Task: estimate the PBE result for AlBN2 in Amm2 (at 6 GPa).
Answer: computed energy gap 2.71 eV

Task: estimate the SevenNet-l3i5 (machine-learned potential) result for Ag4TeO5 in P-1, triclinic (+2% biaxial strain in the (010) plane).
Answer: cell volume per atom 15.2 Å^3/atom

Q: What does PBE give for Sn2HgSe3 in P-3m1, trigonal?
A: The enthalpy of formation is -0.20 eV per atom.

Task: estimate the SevenNet-l3i5 (machine-learned potential) result for LiCuBr2 in P4/mmm, tetragonal.
Answer: c44 17.76 GPa

Task: estimate the PET-MAD-S 1.6 (machine-learned potential) result for GeSiCSn in P3m1, trigonal (+0.8% biaxial strain in the (0001) plane).
Answer: total energy per atom referenced to zero strain 1.593 meV atom⁻¹ and average of the two in-plane principal stresses (tension taken as positive) 1.719 GPa

Task: estimate the MACE-MPA-0 (machine-learned potential) result for CuGaSn2O6 in R3, rhombohedral.
Answer: enthalpy of formation -1.52 eV per atom

Q: What does SevenNet-0 (machine-learned potential) give for As2Pb2O7 in Fd-3m, cubic (remark: without LO-TO splitting)?
A: The ω_max(Γ) is 481 cm⁻¹.

Task: estimate the MACE-MPA-0 (machine-learned potential) result for zinc metasilicate in Cm, monoclinic (-2% uniaxial strain along [001]).
Answer: cell volume per atom 10.8 Å^3/atom
When unstrained ZnSiO3 (C2/c) is measured, the volume is 11.05 Å³/atom (diffraction).

Task: estimate the optB88-vdW result for ordered Ni3Ge0.5Si0.5 in P4/mmm, tetragonal (-2% biaxial strain in the (001) plane) (remark: doubtful).
Answer: density of electronic states g(E) within roughly 0.2 eV on either side of the Fermi level 0.462 states/eV per atom

Q: What does MACE-MPA-0 (machine-learned potential) give for A-lanthanum oxide (+1.5% uniaxial strain along [1-100]) (remark: without LO-TO splitting)?
A: The ω_max(Γ) is 409 cm⁻¹.
In the lab, unstrained La2O3 (P-3m1) shows a highest zone-centre phonon of 408 cm⁻¹ (single crystal, Raman spectroscopy).

Task: estimate the revTPSS result for Ti6O in P-31m (remark: doubtful: it includes the strain energy of another functional's geometry).
Answer: enthalpy of formation -0.84 eV per atom

Q: What does PBEsol give for ordered Ta0.5Nb0.5C in P4/mmm, tetragonal (+0.75% uniaxial strain along [110])?
A: The wavenumber of the lowest-lying optical phonon at the Brillouin zone centre (negative if imaginary) is 178.4 cm⁻¹.

Task: estimate the LDA result for 3R graphite (carbon).
Answer: wavenumber of the lowest-lying optical phonon at the Brillouin zone centre (negative if imaginary) 879.8 cm⁻¹

Task: estimate the PBE+D3(BJ) result for Hf2ZrSSe5 in P3m1, trigonal (+1.5% biaxial strain in the (0001) plane).
Answer: total energy per atom referenced to zero strain 4.557 meV atom⁻¹ and average of the two in-plane principal stresses (tension taken as positive) 2.035 GPa

Q: What does PET-OMat-S (machine-learned potential) give for ordered Hf0.5Zr0.5O2 in I-4m2, tetragonal?
A: The Hill shear modulus is 51.04 GPa, the Young's modulus E in the Hill approximation is 139.8 GPa, the c11 is 337.8 GPa, the c12 is 99.83 GPa, the c13 is 132.3 GPa and the c33 is 225.8 GPa.

Task: estimate the PBEsol result for InGaS3 in R3c (+1.5% biaxial strain in the (0001) plane).
Answer: wavenumber of the lowest-lying optical phonon at the Brillouin zone centre (negative if imaginary) 64.12 cm⁻¹